First-principles data

Formula	Space group	Case	Theory	Result	measured
Zr2AlC	Cmcm	-	DFT-r2SCAN	lattice parameter a 3.319 angstrom; lattice constant b 5.746 angstrom; unit-cell parameter c 14.60 angstrom; ρ 5.284 g cm⁻³; mean nearest-neighbour (NN) spacing 2.486 angstrom; mean Zr–neighbor distance (3 nearest neighbors) 2.296 angstrom	Zr2AlC (P63/mmc): density 5.3 g/cm³ (theoretical density from lattice parameters)
Pd8AuIn2	C2/m	-	DFT-r2SCAN	lattice parameter a 14.15 angstrom; lattice constant b 4.089 angstrom; unit-cell parameter c 6.374 angstrom; ρ 12.07 g cm⁻³; mean nearest-neighbour (NN) spacing 2.731 angstrom; lattice angle β of the conventional cell 107.6 deg	-
TaCo2Al	Fm-3m	Zn(Co), 1 in 16	DFT-r2SCAN	lattice parameter a 5.939 angstrom; ⟨d_NN⟩ (dopant site, 8-fold coordination) 2.610 angstrom; relative variation of the volume per atom 0.906 %	-
In2B2PAs3	Cm	-	DFT-r2SCAN	lattice parameter a 13.73 angstrom; lattice constant b 3.755 angstrom; unit-cell parameter c 6.756 angstrom; ρ 5.342 g cm⁻³; mean nearest-neighbour (NN) spacing 2.215 angstrom; lattice angle β of the conventional cell 115.2 deg	-
HfPd9Sn2	P4/mmm	Bi(Sn), 1 in 4	DFT-r2SCAN	lattice parameter a 4.009 angstrom; unit-cell parameter c 12.04 angstrom; ⟨d_NN⟩ (dopant site, 12-fold coordination) 2.876 angstrom; relative variation of the volume per atom 1.164 %	-
YbAu2	I4/mmm	-	DFT-r2SCAN	lattice parameter a 3.713 angstrom; ρ 15.07 g cm⁻³	a = 3.63, c = 8.891 Å (diffraction)
PtN2	Pa-3	-	DFT-HSE06	lattice parameter a 4.783 angstrom	a = 4.804 Å (synchrotron X-ray diffraction)
Ga2Al3N5	Imm2	Si substituting for Ga, 1 in 10	DFT-r2SCAN	lattice parameter a 3.120 angstrom; lattice constant b 15.60 angstrom; unit-cell parameter c 4.403 angstrom; ⟨d_NN⟩ (dopant site, 4-fold coordination) 1.782 angstrom; relative variation of the volume per atom -0.778 %	-
beta-Nb2C	-	Sn(Nb), 1 in 18	DFT-r2SCAN	lattice parameter a 5.455 angstrom; unit-cell parameter c 4.960 angstrom; ⟨d_NN⟩ (dopant site, 3-fold coordination) 2.389 angstrom; relative variation of the volume per atom 0.819 %	-
PdNiZn5	P4/mmm	-	DFT-PBEsol	lattice parameter a 3.997 angstrom; unit-cell parameter c 6.126 angstrom	-
HfSnSe4	-	sheet	DFT-r2SCAN	lattice parameter a 3.773 angstrom; lattice constant b 6.678 angstrom; mean nearest-neighbour (NN) spacing 2.684 angstrom; thickness between the outermost atoms 3.134 angstrom; mean Hf–neighbor distance (6 nearest neighbors) 2.684 angstrom	-
Hf2ZrIr9	P4/mmm	Ta substituting for Hf, 1 in 4	DFT-r2SCAN	lattice parameter a 3.938 angstrom; unit-cell parameter c 11.82 angstrom; ⟨d_NN⟩ (dopant site, 12-fold coordination) 2.760 angstrom; relative variation of the volume per atom -0.575 %	-
FeAlGe	P42/mmc	-	DFT-r2SCAN	lattice parameter a 4.018 angstrom; unit-cell parameter c 5.357 angstrom	-
Mg4Sc5Au	P4/mmm	-	DFT-r2SCAN	lattice parameter a 3.544 angstrom; unit-cell parameter c 17.73 angstrom	-
SrMg2Ag9	C2/m	Zn(Ag) (site 1 of 3), 1 in 27	DFT-r2SCAN	lattice parameter a 9.691 angstrom; lattice constant b 5.593 angstrom; unit-cell parameter c 9.494 angstrom; ⟨d_NN⟩ (dopant site, 6-fold coordination) 2.619 angstrom; relative variation of the volume per atom -0.887 %	-
Y4AsSe3	I4/mmm	-	DFT-r2SCAN	lattice parameter a 5.768 angstrom; unit-cell parameter c 11.59 angstrom	-
TiVMo6	P4/mmm	-	DFT-r2SCAN	lattice parameter a 4.421 angstrom; unit-cell parameter c 6.258 angstrom	-
ordered RuGe0.125Si0.875	P4/mmm	Sb(Si) (site 5 of 5), 7.14% Sb	DFT-r2SCAN	lattice parameter a 4.173 angstrom; unit-cell parameter c 11.79 angstrom; ⟨d_NN⟩ (dopant site, 8-fold coordination) 2.611 angstrom; relative variation of the volume per atom 2.560 %	-
orthorhombic LaTiO3	Pnma	Ru substituting for Ti, 1 in 8	DFT-r2SCAN	lattice parameter a 5.614 angstrom; lattice constant b 7.900 angstrom; unit-cell parameter c 5.600 angstrom; ⟨d_NN⟩ (dopant site, 6-fold coordination) 2.103 angstrom; relative variation of the volume per atom 1.089 %	-
Hf3Ta4C7	Cm	B(C) (site 6 of 7), 1 in 21	DFT-r2SCAN	lattice parameter a 5.560 angstrom; lattice constant b 3.211 angstrom; unit-cell parameter c 18.44 angstrom; ⟨d_NN⟩ (dopant site, 6-fold coordination) 2.297 angstrom; relative variation of the volume per atom 0.438 %	-
LaPdNi4	Cmmm	-	DFT-r2SCAN	lattice parameter a 4.874 angstrom; lattice constant b 9.157 angstrom; unit-cell parameter c 4.002 angstrom	-
Ba4IrO6	R-3c	In(Ir), 1 in 4	DFT-r2SCAN	lattice parameter a 10.31 angstrom; unit-cell parameter c 12.66 angstrom; ⟨d_NN⟩ (dopant site, 6-fold coordination) 2.242 angstrom; relative variation of the volume per atom 1.518 %	-
Nb4CuSi	P4/mcc	-	DFT-r2SCAN	lattice parameter a 6.208 angstrom; unit-cell parameter c 5.031 angstrom	-
Mg3MnN3	Cmcm	O(N) (6-fold site), 1 in 12	DFT-HSE06	lattice parameter a 7.761 angstrom; lattice constant b 9.683 angstrom; unit-cell parameter c 4.298 angstrom; mean nearest-neighbor distance d_NN of the dopant site 2.062 angstrom; relative variation of the volume per atom 0.156 %	-
Sn2OF5	C2/m	-	DFT-HSE06	lattice parameter a 9.258 angstrom; lattice constant b 6.698 angstrom; unit-cell parameter c 8.454 angstrom; lattice angle β of the conventional cell 116.6 deg	a = 9.16, b = 6.643, c = 8.339 Å (293 K, diffraction structure refinement, on the paper's own axes)
Al2BAs3	-	(010) film, about 11 Å thick (on the ordered crystal's own axes)	DFT-PBEsol	lattice parameter a 3.757 angstrom; lattice constant b 5.468 angstrom; mean nearest-neighbour (NN) spacing 2.225 angstrom; thickness between the outermost atoms 9.619 angstrom	-
Zn3S2Te	Cc	P(S) (site 1 of 2), 1 in 12	DFT-r2SCAN	lattice parameter a 6.895 angstrom; lattice constant b 11.98 angstrom; unit-cell parameter c 6.848 angstrom; ⟨d_NN⟩ (dopant site, 4-fold coordination) 2.317 angstrom; relative variation of the volume per atom 0.035 %	-
WSTe	Cm	-	r2SCAN+rVV10	lattice parameter a 27.91 angstrom; lattice constant b 3.345 angstrom; unit-cell parameter c 5.770 angstrom	-
TiTa6W5	Immm	-	DFT-r2SCAN	lattice parameter a 4.561 angstrom; lattice constant b 6.470 angstrom; unit-cell parameter c 13.73 angstrom	-
Sr2Rh3PdGe4	P-4m2	-	DFT-r2SCAN	lattice parameter a 4.332 angstrom; unit-cell parameter c 10.12 angstrom	-
BaAg2SiSe4	I-42m	Cd(Ag), 12.5% Cd	DFT-r2SCAN	lattice parameter a 7.157 angstrom; unit-cell parameter c 8.311 angstrom; ⟨d_NN⟩ (dopant site, 4-fold coordination) 2.791 angstrom; relative variation of the volume per atom 1.202 %	-
ordered BeCdS0.5Te1.5	Pmm2	-	DFT-HSE06	lattice parameter a 4.092 angstrom; lattice constant b 4.164 angstrom; unit-cell parameter c 12.17 angstrom; ρ 5.267 g cm⁻³; mean nearest-neighbour (NN) spacing 2.509 angstrom; mean Cd–neighbor distance (4 nearest neighbors) 2.729 angstrom	-